{"formula": "PdAgZnAl", "sg": "P42/mmc", "xc": "MACE-MPA-0 (machine-learned potential)", "volume [Å3/atom]": 15}
{"formula": "Mg2Mn2S3Te", "sg": "R3m", "xc": "DFT-PBEsol", "enthalpy of formation [eV per atom]": -0.7}
{"formula": "W3Ti2Si2C7", "sg": "R3m", "case": "at 1.5 GPa", "xc": "optB88-vdW", "remark": "doubtful: the average over energy may be far from the value at the Fermi level itself, and can even change the other way", "DOS within ~0.4 eV of EF [states/eV per atom]": 0.409}
{"formula": "MnFe3Si4", "sg": "R3", "case": "+1.6% biaxial strain in the (0001) plane, other dimensions held", "xc": "DFT-r2SCAN", "net magnetization [μB per atom]": 0.6}
{"formula": "SbNS2Cl6", "sg": "Immm", "case": "pressure: 4 GPa", "expt.": "SbNS2Cl6 (Immm): a = 7.07, b = 7.976, c = 9.299 Å (diffraction, on the paper's own axes)", "xc": "HSE06+D3", "lattice parameter a [angstrom]": 6.726, "lattice parameter b [angstrom]": 7.586, "c-axis lattice parameter [angstrom]": 8.679, "ρ_calc [g/cm³]": 3.094, "mean NN distance [angstrom]": 2.089, "smallest first-neighbour distance of antimony [angstrom]": 2.336}
{"formula": "Lu3TiSn2N2", "sg": "P3m1", "xc": "DFT-PBEsol", "enthalpy of formation [eV per atom]": -1.2}
{"formula": "CaPt2AlSn", "sg": "P4/nmm", "case": "-2% uniaxial deformation along [110]", "xc": "DFT-r2SCAN", "mean transverse normal strain [%]": 0.839}
{"formula": "K3OsS4", "sg": "I4/mmm", "case": "on the lattice of Rb3OsS4", "xc": "TASK", "theoretical band gap [eV]": 0.0}
{"formula": "K4Cu2AsSb", "sg": "Amm2", "case": "-1% uniaxial deformation along [100]", "xc": "DFT-PBEsol", "volume [Å3/atom]": 29}
{"formula": "RbFeCl3", "sg": "Pm-3m", "case": "-0.75% uniaxial deformation along [001]", "xc": "DFT-PBEsol", "remark": "doubtful: the average over energy may be far from the value at the Fermi level itself, and can even change the other way", "DOS within ~0.4 eV of EF [states/eV per atom]": 0.833}
{"formula": "Sc4CoRh5Sn4", "sg": "Pm", "xc": "DFT-PBEsol", "volume [Å3/atom]": 18}
{"formula": "NaNbI5Cl", "sg": "P1", "xc": "DFT-PBEsol", "volume [Å3/atom]": 36}
{"formula": "BeCd2HgS4", "sg": "I-42m", "xc": "DFT-PBEsol", "enthalpy of formation [eV per atom]": -0.6}
{"formula": "CrRhPtPd", "sg": "P4mm", "case": "+3% (100) biaxial strain, out-of-plane dimension fixed", "xc": "DFT-r2SCAN", "net magnetization [μB per atom]": 0.0}
{"formula": "NaH6PO6", "sg": "P212121", "case": "at 5 GPa", "expt.": "NaH6PO6 (P212121) at ambient pressure: volume 9.77 Å³/atom (diffraction)", "xc": "DFT-PBEsol", "volume [Å3/atom]": 8}
{"formula": "Ti2Ag", "sg": "I4/mmm", "case": "-1.5% uniaxial strain along [001]", "xc": "mBEEF", "volume [Å3/atom]": 17}
{"formula": "Ti3Si2GeN8", "sg": "Cm", "case": "at 10 GPa", "xc": "DFT-r2SCAN", "electron band mass [m₀]": 0.97}
{"formula": "YCuTe2", "sg": "C2/m", "xc": "HSE12s", "remark": "without LO-TO splitting", "top zone-centre optical mode [cm⁻¹]": 186}
{"formula": "Nb4Mn", "sg": "I4/m", "xc": "PET-OMat-S (machine-learned potential)", "remark": "without LO-TO splitting", "top zone-centre optical mode [cm⁻¹]": 241}
{"formula": "Sr2Bi2O2Se3", "sg": "C2/m", "case": "pressure: 2 GPa", "xc": "DFT-HSE06", "longest Sr bond length in the first coordination shell [angstrom]": 2.475, "ΔV/V0 [%]": -4.309}
{"formula": "Mg2Au3Ag4", "sg": "C2/m", "xc": "MS-PBEl", "enthalpy of formation [eV per atom]": -0.3}
{"formula": "La4BiAs2Te", "sg": "P-1", "xc": "DFT-r2SCAN", "ρ_calc [g/cm³]": 6.647, "mean NN distance [angstrom]": 3.142, "lattice parameter a [angstrom]": 9.006, "lattice parameter b [angstrom]": 9.022, "c-axis lattice parameter [angstrom]": 9.033}
{"formula": "NiPtCuAl3", "sg": "Pmm2", "case": "pressure: 2.5 GPa", "xc": "AM05", "DOS within ~0.2 eV of EF [states/eV per atom]": 0.440}
{"formula": "Ga13C2", "sg": "R-3m", "xc": "DFT-PBEsol", "remark": "without LO-TO splitting", "top zone-centre optical mode [cm⁻¹]": 724}